zinc-blende silicon carbide (+1% uniaxial strain along [110]) was studied in GW (G₀W₀@PBE), where its calculated direct gap E_g,dir equals 5.520 eV. When unstrained SiC (cubic, F-43m) is measured, the smallest direct gap is 6.0 eV (300 K).

zinc-blende aluminum arsenide [F-43m, No. 216] (at 3 GPa) was studied in GGA-PBE, where its calculated band gap equals 1.43 eV. Experimentally, AlAs (F-43m) at ambient pressure has a band gap of 2.16 eV (approximate).

Within PET-OMat-S (machine-learned potential), rock-salt barium selenide is found to have a volume of 37.4 Å³/atom. When BaSe (Fm-3m) is measured, the volume is 35.94 Å³/atom (diffraction).

wurtzite zinc sulfide was studied in rev-vdW-DF2, where its electron band mass equals 0.18 m0. Measurements on ZnS (P63mc) find an electron mass of 0.28 m_e (experimental value quoted from Madelung's 1992 compilation).

fluorite-type platinum dialuminide [Fm-3m, No. 225] (+1.6% biaxial strain in the (110) plane) was studied in GGA-PBEsol, where its λ equals 0.414 and its electron mean free path λ (300 K) equals 13.07 nm.

4H-gold was studied in GGA-PBEsol, where its average DOS within approximately ±0.2 eV of the Fermi level equals 0.292 states/eV per atom, its Fermi velocity averaged over the Fermi surface equals 13.03 10⁵ m/s, its modulus of rigidity (Hill average) equals 27.48 GPa, its Hill Young's modulus E_H equals 78.39 GPa, its elastic stiffness coefficient c11 equals 227.3 GPa and its elastic stiffness coefficient c12 equals 170.2 GPa. In experiments on Au (Fm-3m), the shear modulus is 27.5 GPa. In experiments on Au (fcc, Fm-3m), the Young's modulus is 82.7 GPa.

Within GGA-PBEsol, NiAs-type nickel antimonide (+3% uniaxial strain along [0001]) is found to have a mean transverse normal strain of -0.865 %.

rock-salt zirconium nitride [Fm-3m, No. 225] (-2.25% biaxial strain in the (001) plane, other dimensions held) was studied in PET-OMat-S (machine-learned potential), where its strain energy per atom equals 24.91 meV per atom and its average in-plane stress (tensile positive) equals -15.68 GPa.

Within GGA-PBE, AlB2-type lutetium diboride [P6/mmm, No. 191] is found to have an average DOS within approximately ±0.2 eV of the Fermi level of 0.286 states/eV per atom and a Fermi velocity averaged over the Fermi surface of 6.845 10⁵ m/s.

Within LDA, LiPdGa2 [Fm-3m, No. 225] (on the lattice of LiPdAl2) is found to have a lowest optical-branch frequency at the BZ center (negative for an imaginary mode) of 156.0 cm-1.

Within LDA, BN [Fmm2] (-0.5% biaxial strain in the (010) plane) is found to have a strain energy per atom of 1.557 meV per atom and an average in-plane stress (tensile positive) of -5.753 GPa.

Within mBJ+SOC, KLiTe [P4/nmm, No. 129] (at 2 GPa) (remark: doubtful) is found to have an electron band mass of 0.74 m0.